Calculated properties

Compound	Symmetry	Functional	Result	measured
BaLa2ThO6	P-3m1	DFT-HSE06	theoretical bandgap 4.55 eV	-
ScRhAs	F4̄3m	DFT-r2SCAN	average volume per atom 18.3 Å³/atom	-
MgMnN2	Pnma	DFT-r2SCAN	volumetric mass density 4.14 g cm⁻³; cohesive energy (E_coh) 4.27 eV/atom	-
Hg₅Ga₂Si₂Te₁₁	P1	DFT-r2SCAN	formation energy from the elements -0.19 eV/atom	-
Sr₄Cu₃ScO₈	P4/mnc	DFT-r2SCAN	volumetric mass density 5.16 g cm⁻³; ΔE vs. competing phases 40 meV per atom; cohesive energy (E_coh) 5.21 eV/atom	-
PbTi₂O₅	Ima2	DFT-HSE06	theoretical smallest direct band-gap energy E_g,dir 3.92 eV	-
U2AsP	R-3m	the Hubbard-I limit (on PBEsol, with multiplets scaled as the lanthanides' are)	valence of the f ion in the Hubbard-I limit 4; Hubbard-I charge-transfer energy Δ_CT (filled bands → f shell) 0.1 eV	-
Rb₂PoBr₆	Fm3̄m	r2SCAN+rVV10	formation energy from the elements -1.26 eV/atom	-
Li₂CoGe₃	P6₃/mmc	a learned potential, on a structure that the potential relaxed and DFT didn't	volume of the MLFF-optimized structure without DFT optimization 15.13 Å³/atom; MLIP formation energy (MLIP-relaxed structure, no DFT relaxation) -0.199 eV/atom; energy relative to competing phases from a machine-learning potential, on a geometry optimized with the potential but not with DFT 75 meV per atom	-
Ag₂PbTe₂	P3̄m1	r2SCAN+rVV10	magnetic moment 0.00 μ_B/atom	-
CsI₃	R3̄m	DFT-HSE06	theoretical bandgap 2.42 eV	CsI3 (Pnma): band gap 1.79 eV (single crystal)
Li₁₁Ni₅O₁₆	Cm	r2SCAN+U	theoretical bandgap 0.95 eV	-